Calculated properties

cesium lead tribromide (#140), +1.6% biaxial strain in the (110) plane by DFT-PBEsol → volume 40.1 Å³ per atom [measured: unstrained CsPbBr3 (Pnma): volume = 39.83 Å³/atom (diffraction)]
Na4ZnAs2 (#166) by DFT (LDA) → mean electron mass 0.15 electron masses
CsK3NaH5 (#8) by PET-MAD-S 1.6 (machine-learned potential) → volume 22.8 Å³ per atom
Cd2HgZnTe4 (P3m1) by r2SCAN+D3(BJ) → hole mass (harmonic mean over directions) 0.154 m_e
1:2 ordered perovskite barium calcium tantalate by DFT-r2SCAN → mean electronic relative permittivity 4.209, long-wavelength refractive index (mean over directions) 2.052, birefringence (extraordinary less ordinary index) -0.032
ordered In0.75Al0.25P (#38) by DFT-r2SCAN → lattice constant a 4.098 Å, lattice constant b 8.199 Å, lattice constant c 11.59 Å, density 4.223 g/cm³, mean distance to the nearest neighbour 2.462 Å
HfTi2Pt4As4 (#121) by DFT-PBEsol (remark: doubtful) → mean electronic relative permittivity 20.77, mean lattice thermal conductivity at 300 K 8.842 W/(m K), lattice thermal conductivity across the c axis at 300 K 9.051 W/(m K), lattice thermal conductivity along the c axis at 300 K 8.424 W/(m K), mean lattice thermal conductivity at 300 K with a single isotope of each element 8.891 W/(m K), long-wavelength refractive index (mean over directions) 4.557
Zn2Ga2Sn2Bi5Sb (#5) by DFT-PBEsol → density of states within about 0.4 eV of the Fermi level 0.177 states/eV per atom, shear modulus (Hill average) 17.80 GPa, Young's modulus (Hill average) 46.71 GPa, highest zone-centre vibration of the computed cell 193.4 cm⁻¹, energy of mixing from ZnGaSnSb3 and ZnGaSnBi3 in the Imm2 structure -2.045 meV/atom, Poisson's ratio (Hill average) 0.312
SrPd2P2 (#123) by DFT-r2SCAN → density 6.736 g/cm³, mean distance to the nearest neighbour 2.562 Å, lattice constant a 4.202 Å, lattice constant c 5.060 Å, mean distance from the Sr site to its 16 nearest neighbours 3.237 Å
TaNi5 (#189), -1.5% uniaxial strain along [0001] by DFT-PBEsol → lowest optical phonon at the zone centre (negative if imaginary) 148.3 cm⁻¹
Y4Se3SCl4 (#42) by MACE-MPA-0+D3(BJ) (machine-learned potential) → bulk modulus 27 GPa
LiAgMgSiSe3Te (#1) by DFT-PBEsol → mean electron mass 0.20 electron masses
Mg2CdZnS4 (#115) by DFT-PBEsol → elastic constant C33 79.67 GPa, elastic constant C44 28.56 GPa, Poisson's ratio (Hill average) 0.354, longitudinal speed of sound in a polycrystal 5.218 km/s, transverse speed of sound in a polycrystal 2.483 km/s, elastic Debye temperature 295.9 K
InAl2P2Sb (#8), +2.4% uniaxial strain along [100], other dimensions held by DFT-HSE06 → theoretical band gap 1.64 eV
Y2BiTe (R-3m) by DFT-r2SCAN → lowest optical phonon at the zone centre (negative if imaginary) 103.2 cm⁻¹
AuInTe2 (#122) by PBEsol+SOC (remark: without LO-TO splitting) → top optical phonon 164 cm⁻¹
Mo4AlC2As (#187) by MACE-MPA-0 (machine-learned potential) → shear modulus (Hill average) 90.66 GPa, Young's modulus (Hill average) 234.4 GPa, elastic constant C11 307.4 GPa, elastic constant C12 121.9 GPa, elastic constant C13 139.0 GPa, elastic constant C33 281.5 GPa
Ba2SrS3 (#71) by DFT-r2SCAN → energy of formation -2.44 eV per atom
bismuth indate (#26), on the lattice of BiGaO3 by HSE06+BSE → refractive index at 589 nm with excitons 2.500
MgCu2Ga2S5 (#8) by DFT-r2SCAN → energy of formation -0.89 eV per atom
GaSBr (#12) by HSE06+D3 → lowest optical phonon at the zone centre (negative if imaginary) 40.56 cm⁻¹
SrCu3O4 (P4/mmm) by optB88-vdW+U → net moment 0.16 μB per atom
Cu2SnGaP4 (#82) by DFT-PBEsol → density of states within about 0.2 eV of the Fermi level 0.469 states/eV per atom, shear modulus (Hill average) 11.34 GPa, Young's modulus (Hill average) 32.60 GPa, elastic constant C11 91.41 GPa, elastic constant C12 88.88 GPa, elastic constant C13 78.89 GPa
InGaAlP3 (#36) by DFT-PBEsol → lowest optical phonon at the zone centre (negative if imaginary) 51.49 cm⁻¹